crystal	space group	system	functional	ab-plane electron-phonon resistivity at room temperature [micro-ohm cm]	phonon-induced electrical resistivity in the c direction at room temperature [micro-ohm cm]	e-ph coupling constant	electron mean free path λ (300 K) [nm]	experiment
RhO2	P42/mnm	at 6 GPa	DFT (PBEsol)	8.805	11.71	0.171	12.59	RhO2 (P42/mnm): resistivity 80 μΩ cm (film, 295 K)
WB2	R-3m	-	DFT (PBEsol)	13.74	7.210	0.477	8.436	WB2 (P63/mmc): resistivity 23.49 μΩ cm (polycrystal, 295 K, four-point probe)
rutile-type OsO2	-	at 10 GPa	r2SCAN meta-GGA	15.89	21.14	0.315	11.58	OsO2 (P42/mnm) at ambient pressure: resistivity 15 μΩ cm (295 K), resistivity 60 μΩ cm (single crystal, 300 K, approximate)
LaAlSi	P-6m2	-	r2SCAN meta-GGA	32.81	43.25	0.204	13.68	-